First-principles data

Calculations on a neutral O vacancy (3-fold site) in HfO2 (Pca21) (24-atom cell, O-rich) with SevenNet-0 (machine-learned potential) yield an E_f of 7.17 eV. Measurements on SiO2 (amorphous) find an ionisation energy of 9.4 eV. With HSEsol, we obtain for the (110) surface of orthorhombic tridymite (SiO2) (C2221) (13.1 Å film) a VBM depth below vacuum of 7.66 eV. With r2SCAN+D4, we obtain for Cd4HgMg2Te8Zn (Imm2) a calculated energy gap of 1.03 eV. With PBE+D3(BJ), we obtain for Cd on the Ga site in BaGaLaO4 (P2_12_12_1) (1 out of 4) a cell spin magnetic moment of 1 Bohr magnetons and a highest spin moment of any atom of 0.158 Bohr magnetons. With DFT (r2SCAN), we obtain for N on the O site in INaO4 (C2/c) (1 out of 16) a cell spin magnetic moment of 1 Bohr magnetons. With DFT (PBEsol), we obtain for Li on the Mg site in NiAs-type MgS (1 out of 18) an a-axis lattice constant of 3.611 Å, a c lattice constant of 6.151 Å, an average bond length at the dopant site (6 nearest neighbors) of 2.603 Å and a change in average atomic volume of -0.470 %. With r2SCAN+rVV10, we obtain for C4MoSi3 (P3m1) a near-Fermi-level density of states (DOS, window half-width ≈ 0.2 eV) of 0.160 states/eV per atom. Measurements on CHf (Fm-3m) find a shear modulus of 195 GPa (room-temperature experiment of Brown et al. 1966), a Young's modulus of 464 GPa, a C11 of 500 GPa, a C12 of 114 GPa (B1 NaCl, 298 K), a C44 of 180 GPa and a Poisson's ratio of 0.166 (ceramic). Calculations on rocksalt CHf with SevenNet-0 (machine-learned potential) yield a polycrystalline shear modulus in the Voigt-Reuss-Hill approximation of 151.9 GPa, a VRH Young's modulus of 380.6 GPa, an elastic stiffness coefficient c11 of 540.9 GPa, an elastic stiffness coefficient c12 of 114.6 GPa, an elastic stiffness coefficient c44 of 120.8 GPa and a ν (Hill average) of 0.253. Calculations on HfZr2TiO8 (Amm2) with DFT (r2SCAN) yield a maximum zone-centre phonon frequency ω_max of the modelled cell of 727.3 cm^-1. Calculations on a 4H-CSi(10-10) slab (H-terminated 10.7 Å slab) with HSEsol yield a VBM depth below vacuum of 5.57 eV. As measured, As2BaRu2 (I4/mmm) has a band gap of 0 eV (a metal, no gap). With DFT (PBE), we obtain for ThCr2Si2-type As2BaRu2 (I4/mmm) a calculated energy gap of 0.00 eV. Calculations on I on the S site (site 5 of 6) in BeHg3S6Zn2 (Cm) (8.33% I doping) with DFT (r2SCAN) yield a unit-cell parameter b of 4.101 Å, a c lattice constant of 7.020 Å, an average bond length at the dopant site (4 nearest neighbors) of 2.908 Å and a change in average atomic volume of 7.484 %.